Task: estimate the PET-OMAD-S (machine-learned potential) result for ordered MgS0.25Se0.25Te0.5 [No. 44].
Answer: volume 22.4 Å³ per atom

Q: What does PBE give for CeAgCuGe2 [I-4m2] (+1% biaxial strain in the (001) plane, other dimensions held)?
A: The net magnetic moment is 0.15 μB per atom.

Q: What does LDA give for W3Mo3B2P2 [Amm2] (-1% biaxial strain in the (001) plane)?
A: The volume is 12.2 Å³ per atom.

Q: What does r2SCAN give for ordered Sn0.75Si1.25GeC [No. 156]?
A: The density of states within about 0.4 eV of the Fermi level is 0.126 states/eV per atom.

Q: What does PBEsol give for ScInN2 [P3m1]?
A: The static dielectric constant is 13.0.

Task: estimate the PET-MAD-S 1.6+D3(BJ) (machine-learned potential) result for Ba2TiSnO6 [No. 123] (under 4 GPa).
Answer: volume 13.0 Å³ per atom

Task: estimate the r2SCAN result for W2IrPt [No. 25].
Answer: lattice constant a 2.759 Å, lattice constant b 4.471 Å, lattice constant c 4.896 Å, density 20.75 g/cm³, mean distance to the nearest neighbour 2.742 Å and shortest distance from Ir to its first shell of neighbours 2.741 Å

Task: estimate the HSEsol result for BiHF2 [No. 123] (remark: doubtful: the step to a band edge, which was taken from another method's bands, may not hold here).
Answer: calculated band gap 0.00 eV

Q: What does PET-OMAD-S (machine-learned potential) give for ordered CdS0.75Se0.25 [No. 156]?
A: The formation energy is -0.61 eV per atom.

Task: estimate the PBEsol result for erbium disilicide (ErSi2) [No. 191] (+2% strain along the [0001] axis, no transverse cell relaxation).
Answer: mean distance to the nearest neighbour 2.558 Å, shortest distance from Si to its first shell of neighbours 2.324 Å and longest distance from Si to its first shell of neighbours 2.324 Å

Q: What does r2SCAN give for AlBN2 [No. 160] ((0001) biaxial strain, ε = +1%) (remark: without LO-TO splitting)?
A: The highest zone-center phonon frequency is 1023 cm⁻¹.

Q: What does PBEsol give for zinc tin trioxide (ZnSnO3) [No. 155] (under 2.5 GPa)?
A: The change in volume is -1.409 %.

Task: estimate the PBEsol result for Au5Ni3Sn8 [P-3m1].
Answer: density of states within about 0.4 eV of the Fermi level 0.411 states/eV per atom

Experimentally, Mn4N (Pm-3m) has a volume of 11.57 Å³/atom (diffraction).
Q: What does SevenNet-0 (machine-learned potential) give for tetramanganese nitride (Mn4N) [No. 221]?
A: The volume is 10.5 Å³ per atom.

Q: What does LDA give for TlGaPAs [No. 25] (+2% strain along the [001] axis, no transverse cell relaxation) (remark: without LO-TO splitting)?
A: The highest zone-center phonon frequency is 320 cm⁻¹.

Task: estimate the PBE result for AlB5P6 [Amm2] (at 3 GPa).
Answer: density of states within about 0.4 eV of the Fermi level 0.092 states/eV per atom